How well do first-principles methods describe EuNi12B6 (R-3m)?

Density: calculated: DFT (PBE) 7.82 g/cm³; r2SCAN meta-GGA 8.03 g/cm³ | expt.: 7.84 g/cm³ (SrNi12B6 type, calculated from unit cell, X-ray diffraction)
Volume: calculated: r2SCAN meta-GGA 10.03 Å³/atom; DFT (PBE) 10.29 Å³/atom | expt.: 10.27 Å³/atom (diffraction)